DFT results

We ran r2SCAN+rVV10 on LuIn5P6S24 (C2) (no spin) and found that its shear modulus is 13.2 GPa and its modulus of elasticity is 34 GPa. We ran r²SCAN on norsethite barium magnesium carbonate (R3̄c) and found that its shear modulus is 29 GPa and its modulus of elasticity is 76 GPa. When tetragonal dizinc stannate (P4₁22) is calculated with r²SCAN, the shear modulus is 65 GPa and the modulus of elasticity is 172 GPa. When monoclinic PmNbO₄ (C2/c) is calculated with r²SCAN, the shear modulus is 54 GPa and the modulus of elasticity is 142 GPa. In the lab, MgSiN2 (Pna21) shows a shear modulus of 113 GPa (powder) and a Young's modulus of 281 GPa (ceramic). When β-NaFeO2-type magnesium silicon nitride is calculated with r²SCAN, the shear modulus is 113.9 GPa and the modulus of elasticity is 284 GPa. In the lab, KCl (Fm-3m) shows a shear modulus of 9.6 GPa (polycrystal, 298 K) and a Young's modulus of 24 GPa (298 K, forged single crystal). When rock-salt muriate of potash is calculated with r2SCAN+rVV10, the shear modulus is 11 GPa and the modulus of elasticity is 28 GPa. We ran r²SCAN on hexagonal LuCrC₂ (P6₃/mmc) and found that its shear modulus is 135.9 GPa and its modulus of elasticity is 324 GPa. We ran r2SCAN+rVV10 on orthorhombic Ba₂Se₃S (Fmm2) and found that its shear modulus is 19.1 GPa and its modulus of elasticity is 49.8 GPa.